Experimentally, CaPtO3 (Cmcm) has a = 3.126, b = 9.92, c = 7.351 Å (diffraction, on the paper's own axes). At the vdW-DF2 level, post-perovskite CaPtO3 shows an a-axis lattice constant of 3.243 Å, a unit cell dimension b of 10.172 Å and a c-axis length of 7.552 Å.
In experiments on Ni2VGa (Fm-3m), a = 5.806 Å (diffraction). According to AM05, Ni2VGa (space group Fm-3m) has an a-axis lattice constant of 5.720 Å.
Experiment gives Li2O (Fm-3m) a = 4.611 Å (anti-fluorite, 298 K). At the revPBE+D3 level, antifluorite Li2O shows an a-axis lattice constant of 4.479 Å.
In experiments on KYbSiS4 (P21), a = 6.316, b = 6.557, c = 8.571 Å (single crystal, 298 K, single-crystal X-ray diffraction, on the paper's own axes). According to vdW-DF3-opt2, KYbSiS4 (space group P21, no. 4) has an a-axis lattice constant of 6.388 Å, a unit cell dimension b of 6.456 Å, a c-axis length of 8.462 Å and a lattice parameter β of 108.03 degrees.
In experiments on As2S3 (P21/c), a = 4.263, b = 9.606, c = 12.184 Å (monoclinic alpha (orpiment), 300 K, P21/c setting, synchrotron powder XRD, on the paper's own axes). According to vdW-DF3-opt2, orpiment (As2S3) has an a-axis lattice constant of 4.112 Å, a unit cell dimension b of 9.485 Å, a c-axis length of 12.275 Å and a lattice parameter β of 109.14 degrees.
Experimentally, Co2MnGe (Fm-3m) has a = 5.748 Å. At the PBEsol level, L21 Co2MnGe shows an a-axis lattice constant of 5.653 Å.
As measured, Bi2Te3 (R-3m) has a = 4.35 Å. According to SCAN, tellurobismuthite (Bi2Te3) has an a-axis lattice constant of 4.402 Å and a c-axis length of 32.038 Å.
In experiments on CuSbS2 (Pnma), a = 6.021, b = 3.802, c = 14.501 Å (orthorhombic chalcostibite, powder XRD, on the paper's own axes). According to vdW-DF3-opt2, chalcostibite CuSbS2 (space group Pnma) has an a-axis lattice constant of 6.077 Å, a unit cell dimension b of 3.800 Å and a c-axis length of 14.371 Å.
Experiment gives HfAl2 (P63/mmc) a = 5.25, c = 8.68 Å. At the PBE level, C14 HfAl2 shows an a-axis lattice constant of 5.256 Å and a c-axis length of 8.701 Å.
In experiments on SnGeS3 (P21/c), b = 10.22, c = 6.873 Å (on the paper's own axes). According to HSEsol, SnGeS3 (space group P21/c, no. 14) has an a-axis lattice constant of 7.428 Å, a unit cell dimension b of 10.340 Å, a c-axis length of 6.777 Å and a lattice parameter β of 105.76 degrees.
Measurements on La4Ni3O10 (Cmce) find a = 5.413, b = 27.96, c = 5.462 Å (diffraction, on the paper's own axes). At the r2SCAN+rVV10 level, orthorhombic La4Ni3O10 (space group Cmce, no. 64) shows an a-axis lattice constant of 5.390 Å, a unit cell dimension b of 27.774 Å and a c-axis length of 5.475 Å.
As measured, Cs2TlAgBr6 (Fm-3m) has a = 11.08 Å. According to revTPSS, Cs2TlAgBr6 (space group Fm-3m, no. 225) has an a-axis lattice constant of 11.158 Å.
In experiments on CeIn3 (Pm-3m), a = 4.69 Å (single crystal, powder X-ray diffraction). At the BLYP level, CeIn3 (space group Pm-3m, no. 221) shows an a-axis lattice constant of 4.851 Å.
Experiment gives Pd2TiIn (Fm-3m) a = 6.365 Å. At the r2SCAN level, Heusler Pd2TiIn shows an a-axis lattice constant of 6.401 Å.
According to HSE06+D3, MgFe2O4 (space group Imma, no. 74) (remark: D3 may have made this false) has an a-axis lattice constant of 5.875 Å, a unit cell dimension b of 5.877 Å and a c-axis length of 8.292 Å.
In experiments on HgF2 (Fm-3m), a = 5.54 Å (fluorite type). At the PBE+D3 level, fluorite-type HgF2 shows an a-axis lattice constant of 5.607 Å.
Measurements on La2O2Te (I4/mmm) find a = 4.12, c = 13.1 Å (tetragonal). At the PBE0 level, La2O2Te (space group I4/mmm, no. 139) shows an a-axis lattice constant of 4.119 Å and a c-axis length of 13.143 Å.
Experiment gives LaAlO3 (R-3c) a = 5.36, c = 13.086 Å (diffraction). According to revPBE, rhombohedral perovskite LaAlO3 has an a-axis lattice constant of 5.447 Å and a c-axis length of 13.273 Å.
Experiment gives Bi2Se3 (R-3m) a = 4.14, c = 28.6 Å (Sb2Te3 type). At the r2SCAN+D4 level, α-Bi2Se3 shows an a-axis lattice constant of 4.148 Å and a c-axis length of 29.557 Å.
In experiments on Cs2AgVS4 (Fddd), a = 5.846, b = 13.943, c = 24.241 Å (on the paper's own axes). At the revTPSS level, Cs2AgVS4 (space group Fddd, no. 70) shows an a-axis lattice constant of 5.797 Å, a unit cell dimension b of 14.226 Å and a c-axis length of 24.630 Å.
In experiments on CuF2 (P21/c), a = 3.302, b = 4.56, c = 5.352 Å (295 K, powder X-ray diffraction, on the paper's own axes). According to LDA, monoclinic CuF2 has an a-axis lattice constant of 3.199 Å, a unit cell dimension b of 4.501 Å, a c-axis length of 5.237 Å and a lattice parameter β of 120.76 degrees.
Experiment gives HgGa2S4 (I-4) a = 5.507, c = 10.23 Å (tetragonal). According to optB86b-vdW, defect chalcopyrite HgGa2S4 (space group I-4, no. 82) has an a-axis lattice constant of 5.550 Å and a c-axis length of 10.282 Å.
As measured, Cs3Sb2Br9 (P-3m1) has a = 7.902, c = 9.712 Å (layered vacancy-ordered perovskite, 300 K, powder XRD). At the PBEsol level, Cs3Sb2Br9 (space group P-3m1, no. 164) shows an a-axis lattice constant of 7.845 Å and a c-axis length of 9.653 Å.
In the lab, NdAlGe (I41md) shows a = 4.224, c = 14.624 Å (tetragonal LaPtSi type, 4.8 K, single crystal neutron diffraction). According to HSEsol, NdAlGe (space group I41md) has an a-axis lattice constant of 4.220 Å and a c-axis length of 14.562 Å.
Measurements on CuMnO2 (C2/m) find a = 5.592, b = 2.883, c = 5.892 Å (on the paper's own axes). At the PBE+D3 level, crednerite CuMnO2 shows an a-axis lattice constant of 5.570 Å, a unit cell dimension b of 2.862 Å, a c-axis length of 5.906 Å and a lattice parameter β of 103.47 degrees.
In the lab, MnF2 (P42/mnm) shows a = 4.87, c = 3.31 Å (tetragonal). According to HSE06, rutile MnF2 (space group P42/mnm, no. 136) has an a-axis lattice constant of 4.901 Å and a c-axis length of 3.310 Å.
In experiments on Li2BeF4 (R-3), a = 13.29, c = 8.91 Å (diffraction). According to PBE0, Li2BeF4 (space group R-3, no. 148) has an a-axis lattice constant of 13.327 Å and a c-axis length of 8.901 Å.
Experimentally, Na3Si17 (Fd-3m) has a = 14.717 Å (single crystal, X-ray diffraction from). According to rev-vdW-DF2, type-II clathrate Na3Si17 has an a-axis lattice constant of 14.762 Å.
As measured, Bi2I4O13 (P212121) has a = 5.683, b = 12.394, c = 16.849 Å (163 K, diffraction, on the paper's own axes). At the AM05 level, Bi2I4O13 (space group P212121) shows an a-axis lattice constant of 5.798 Å, a unit cell dimension b of 12.341 Å and a c-axis length of 16.983 Å.
In experiments on YAlO3 (P63/mmc), a = 3.68, c = 10.52 Å ((1,0)-type). At the BEEF-vdW level, hexagonal YAlO3 (space group P63/mmc) shows an a-axis lattice constant of 3.483 Å and a c-axis length of 11.515 Å.
According to revPBE, monoclinic B2S3 (space group P21/c, no. 14) (remark: it relaxed far from the starting structure) has an a-axis lattice constant of 8.094 Å, a unit cell dimension b of 11.007 Å, a c-axis length of 19.165 Å and a lattice parameter β of 78.76 degrees.
When LuIr (Pm-3m) is measured, a = 3.33 Å (CsCl type). According to PBEsol, B2 LuIr (space group Pm-3m, no. 221) has an a-axis lattice constant of 3.312 Å.